Calculated properties

With PET-MAD-S 1.6 (machine-learned potential), we obtain for Mg₂PbH₆ (space group P3̄1m) a B_0 of 38 GPa.

With GGA-PBEsol, we obtain for lithium ytterbium sulfide (space group R3̄m) a B_0 of 56 GPa.

With PET-OMat-S (machine-learned potential), we obtain for Pd₂AuCuSn₄ (space group P3̄m1) a B_0 of 87 GPa.

With optPBE-vdW, we obtain for Be₂Zn₃SSe₄ (space group I4̄m2) a B_0 of 65 GPa.

Calculations on Cd₃Hg₂ZnSe₆ (space group P3m1) (on the lattice of Cd3Hg2ZnS6) with Stillinger-Weber (force field) yield a B_0 of 78 GPa.

With MACE-MPA-0 (machine-learned potential), we obtain for AgNi₂AlTe₄ (space group I4̄2m) (on the lattice of AgZn2AlTe4) a B_0 of 30 GPa.

Experimentally, CaB6 (Pm-3m) has a bulk modulus of 170 GPa (powder, synchrotron XRD in a diamond anvil cell at room temperature). With LDA, we obtain for calcium hexaboride (space group Pm3̄m) a B_0 of 162 GPa.

Calculations on IrPTe (space group Pmn21) with r²SCAN yield a B_0 of 159 GPa.

With HSE, we obtain for LiGeBiSe₃ (space group P3m1) a B_0 of 39 GPa.

With PET-OMat-S (machine-learned potential), we obtain for V₆NO (space group R3̄) (remark: doubtful: the cell is unstable against strain in DFT) a B_0 of 70 GPa.

With PET-OMAD-S+D3(BJ) (machine-learned potential), we obtain for Li₂ZnSiSe₂Te₂ (space group C2) a B_0 of 39 GPa.

With PET-OMAD-S (machine-learned potential), we obtain for Rb₃KZn₂Pb₂ (space group Pm) (on the lattice of Rb3KCd2Pb2) a B_0 of 8 GPa.

With EAM (force field), we obtain for Ni₃Pt₄Cu (space group P4/mmm) a B_0 of 210 GPa.

With MACE-MPA-0+D3(BJ) (machine-learned potential), we obtain for HfZr₂S₄Se₂ (space group P3̄m1) a B_0 of 45 GPa.

With HSE, we obtain for TiV₂Ga₃ (space group Cmmm) a B_0 of 150 GPa.

Calculations on TaCoSn (space group P6̄2m) with PET-OMat-S (machine-learned potential) yield a B_0 of 170 GPa.